First-principles data

* L10 FePt (P4/mmm): DFT-PBEsol net magnetic moment 1.61 μB per atom [observed: net moment = 1.7 μB/atom]
* F7 Fe1 Hf1 Tl1 (Cmcm): PBE+U net magnetic moment 0.40 μB per atom
* Bi3 In1 Sc2 (P-6m2): PET-OMat-S (machine-learned potential) elastic constant C44 1.47 GPa, Poisson's ratio (Hill average) 0.459
* Ga3 Ni5 (Cmmm): MACE-MPA-0 (machine-learned potential) volume 11.9 Å³ per atom [observed: volume = 11.92 Å³/atom (diffraction)]
* Ta3NbSe16I2 (F222): PET-OMat-S (machine-learned potential) volume 28.5 Å³ per atom
* Br1 I2 Pb1 Rb1 (P4/mmm): GW (G₀W₀@LDA) calculated band gap 2.09 eV
* Co5 Cu3 (P-6m2): DFT-PBE formation energy 0.04 eV per atom
* Ag1 Cu1 Ni4 Sn2 (Pm), +4.5% shear deformation between [001] and [010]: PET-OMat-S (machine-learned potential) energy relative to the unstrained cell 3.397 meV/atom, shear stress 1.699 GPa
* Zr2VCN2 (P-3m1), on the lattice of Ti2VCN2: DFT-PBE (remark: doubtful) density of states within about 0.2 eV of the Fermi level 0.335 states/eV per atom, Drude plasma energy (mean over directions) 4.878 eV, Drude plasma energy (in the basal plane) 4.806 eV, Drude plasma energy (along c) 5.018 eV, resistivity times mean free path, ρλ (mean over directions) 12.18 10⁻¹⁶ Ω m², resistivity times mean free path, ρλ (in the basal plane) 11.47 10⁻¹⁶ Ω m²
* C1 Ge1, 2D sheet: DFT-PBEsol electron affinity 2.83 eV
* Cd2Zn3S5 (R3m), -3% biaxial strain in the (11-20) plane, other dimensions held: PET-OMat-S+D3(BJ) (machine-learned potential) energy relative to the unstrained cell 20.48 meV/atom, mean in-plane stress, positive in tension -5.325 GPa
* ordered SnS$_{0.5}$Se$_{1.5}$ (P3m1): PET-OMat-S+D3(BJ) (machine-learned potential) volume 24.8 Å³ per atom
* Cd4 Ge1 O8 Si1 (P3m1): DFT (LDA) (remark: doubtful: it includes the strain energy of another functional's geometry) formation energy -1.70 eV per atom
* ordered Sn$_{1.5}$Ge$_{1.5}$N$_4$ (Pm), (001)-plane biaxial strain: -2.25%: DFT-PBEsol lattice constant a 7.972 Å, lattice constant b 3.181 Å, lattice constant c 8.401 Å, density 5.960 g/cm³, mean distance to the nearest neighbour 1.903 Å, shortest distance from Sn to its first shell of neighbours 1.980 Å
* Ge1 Mg1 N2 (P3m1): DFT-PBEsol calculated band gap 0.19 eV [observed: Ge1 Mg1 N2 (Pna21): band gap = 4.28 eV (film, optical transmittance)]
* Ir3 N1 Zn1 (Pm-3m): PET-OMat-S (machine-learned potential) lowest optical phonon at the zone centre (negative if imaginary) -113.3 cm⁻¹